Simulation summary

Q: What does PET-OMAD-S (machine-learned potential) give for thallium bismuth sulfide (TlBiS₂) in R-3m (under 6 GPa pressure)?
A: The average volume per atom is 23.4 Å³ per atom.
When TlBiS2 (R-3m) at ambient pressure is measured, the volume is 26.59 Å³/atom (295 K, diffraction).